DFT results

GGA-PBE predicts that LaRu₃B₂ (P6/mmm) (compare: mixture) has a volume per atom (PBE) of 13.72 Å3/atom and an energy of formation calculated with the PBE functional of -0.397 eV atom⁻¹. Experiment gives it a volume of 13.63 Å³/atom (diffraction). GGA-PBE gives Rb₂SrHfO₄ (P2/c) (compare: mixture) a volume per atom (PBE) of 17.58 Å3/atom and an energy of formation calculated with the PBE functional of -2.484 eV atom⁻¹. GGA-PBE predicts that Nb₂AlC MAX phase (P6₃/mmc) (compare: mixture) has a volume per atom (PBE) of 14.67 Å3/atom and an energy of formation calculated with the PBE functional of -0.543 eV atom⁻¹. GGA-PBE gives Rb2KScF6 (R3) (compare: structure) a volume per atom (PBE) of 20.36 Å3/atom and an energy of formation calculated with the PBE functional of -3.282 eV atom⁻¹. Experimentally, Rb2KScF6 (P21/c) has a volume of 18.17 Å³/atom (150 K, diffraction).